Crystal; Space group; System; measured; Theory; Remark; Result
tetragonal Au-Zn compound AuZn8; I4/mmm; -; -; DFT (r2SCAN); -; atomic volume 14.6 Å³ per atom
orthorhombic chlorogermane; Cmc2_1; on the lattice of SiH3Cl; -; TASK; -; calculated band gap E_g 6.76 eV
orthorhombic Pd-Cd-In compound Pd2CdIn5; Amm2; at 2 GPa; -; DFT (r2SCAN); -; atomic volume 20.8 Å³ per atom
tetragonal Bi3O4Cl; P4/mmm; -; Bi3O4Cl (C2/c): volume 18.66 Å³/atom (293 K, diffraction); MACE-MPA-0 (machine-learned potential); -; atomic volume 18.2 Å³ per atom
tetragonal BeMg3N2O; P4/mmm; -; -; PBEsol+U; doubtful; harmonic mean of the directional hole effective masses 1.197 m_e
cubic Ti-Ru-Rh-Al compound TiRuRhAl; F-43m; -; -; DFT (LDA); -; mean density of states in a window of roughly ±0.2 eV centred on E_F 0.070 states/eV per atom
monoclinic chromium platinum selenide CrPt3Se8; C2/m; -; -; SevenNet-l3i5 (machine-learned potential); doubtful: it includes the strain energy of another functional's geometry; formation energy from the elements -0.40 eV atom⁻¹
tetragonal Ti-Ta-Ru-Co compound Ti3TaRu3Co; P4mm; -; -; DFT-PBEsol; -; "elastic modulus C44 88.06 GPa; Poisson's ratio (Hill) 0.312; longitudinal sound speed in the polycrystalline material 5.916 km s⁻¹; shear sound speed (polycrystalline) 3.091 km s⁻¹; Debye temperature (elastic) 425.9 K"
tetragonal Fe-Zr-Ga compound Fe2ZrGa2; I4/mmm; -; -; DFT-PBEsol; -; calculated band gap E_g 0.00 eV
tetragonal lead lanthanum niobium oxide PbLa2Nb2O9; I4/mmm; on the lattice of BaLa2Nb2O9; -; DFT-PBEsol; -; calculated band gap E_g 1.49 eV
orthorhombic niobium vanadium germanide NbV2Ge6; C222; -0.75% biaxial strain in the (010) plane; -; SevenNet-0 (machine-learned potential); -; "strain energy 1.260 meV/atom; mean in-plane normal stress in the tension-positive convention -1.743 GPa"
delafossite CuGaO2; R-3m; +1.5% uniaxial strain along [11-20]; -; hybrid DFT (HSE06); -; electron band mass 0.46 m_e
Sn5Ge3O8; P4mm; P4mm order with 33% unlike pairs; -; DFT (LDA); doubtful: it includes the strain energy of another functional's geometry; energy relative to the P4mm ordering with 50% unlike pairs 5.283 meV/atom
monoclinic Ba-Eu-Cu-Al compound BaEu2Cu6Al3; C2/m; +2.4% biaxial strain in the (010) plane; -; TM; -; net spin moment 1.18 μB per atom
monoclinic In2PtPdLa2N2; P2_1/m; -; -; DFT-PBEsol; -; formation energy from the elements -0.80 eV atom⁻¹
monoclinic Mo2ZrSe4Te2; Cm; -; -; hybrid DFT (HSE06); doubtful: it includes the strain energy of another functional's geometry; formation energy from the elements -0.72 eV atom⁻¹
tetragonal iron vanadium indium nitride FeV2InN; P4/mmm; on the lattice of FeCo2InN; -; PBEsol+SOC; -; net spin moment 0.32 μB per atom
Li2MgSnTe4; I-4; -; -; hybrid DFT (HSE06); doubtful; electron band mass 0.46 m_e
Cd3Mg3SSe5; Cm; -; -; DFT-PBEsol; -; electron band mass 0.14 m_e
monoclinic C8H28F10N4O2Ti2; P2_1/c; -; volume 8.26 Å³/atom (293 K, diffraction); DFT-PBEsol; not the ground state; atomic volume 8.5 Å³ per atom
TiMoCo3Ga3; P-4m2; -; -; PET-OMat-S (machine-learned potential); -; atomic volume 13.2 Å³ per atom
tetragonal Sr-Au-Zn-Ga compound Sr2Au3ZnGa4; P-4m2; -; -; PET-OMat-S (machine-learned potential); without LO-TO splitting; highest optical phonon frequency at Γ 166 cm^-1
rhombohedral Cu-Ni-Sn compound Cu2NiSn; R3m; at 5 GPa; -; DFT (r2SCAN); -; mean density of states in a window of roughly ±0.2 eV centred on E_F 0.388 states/eV per atom
monoclinic manganese tin sulfide MnSnS3; P2_1/m; spins ferromagnetic; -; rev-vdW-DF2; -; "unit-cell edge length a 7.205 Å; b 3.622 Å; lattice constant c 9.049 Å; density 3.885 g cm⁻³; mean nearest-neighbor separation 2.400 Å; conventional-cell β 102.4 °"